formula  symmetry  case  method  average volume per atom [Å3/atom]  measured
VW  Fd-3m  +0.75% biaxial strain in the (111) plane  PET-OMat-S (machine-learned potential)  14.9  -
Sc3CuO6  P-1, no. 2  -1.5% isotropic strain within the (010) plane  r²SCAN  10.6  -
SrBi2ZrO6  R-3, no. 148  -  GGA-PBEsol  16.1  -
HgPbSe2  P-4m2, no. 115  +3% isotropic strain within the (110) plane  r²SCAN  34.5  -
bixbyite In2O3  Ia-3  +2.4% biaxial strain in the (001) plane  GGA-PBEsol  13.4  unstrained In2O3 (Ia-3): volume 12.94 Å³/atom (diffraction)
CaTi2O5  C2, no. 5  -  r²SCAN  11.9  -
Cd5Cu  Pmmm, no. 47  -  GGA-PBEsol  19.0  -
Pd2AgZn  Fm-3m, no. 225  -  r²SCAN  15.0  -
MgZnSi2Sb3P  P1, no. 1  uniaxial strain ε = +0.8% along [001]  r²SCAN  26.4  -
GaAl3PAs3  Pmm2, no. 25  -  GGA-PBEsol  22.2  -
KNa2Au3P2  R-3m  -  PET-OMAD-S (machine-learned potential)  22.7  -
NbTe  P63/mmc  -  GGA-PBEsol  20.9  -
PdPtAgAl  I4/mmm, no. 139  -  r²SCAN+SOC  15.1  -
Na4Br3I  Pm-3m  -  vdW-DF-cx  28.9  -
wolframite-type scandium niobate  -  uniaxial strain ε = +2% along [001]  r²SCAN  11.7  -
SnPtS2Se2  Cm, no. 8  -  rev-vdW-DF2  22.5  -